DFT results

With r2SCAN+rVV10, we obtain for CuInSe2 in #12 a volume of 24 Å³ per atom. Experimentally, CuInSe2 (I-42d) has a volume of 24.26 Å³/atom (diffraction).

With r²SCAN, we obtain for CoNiSi2 in #31 a volume of 12 Å³ per atom.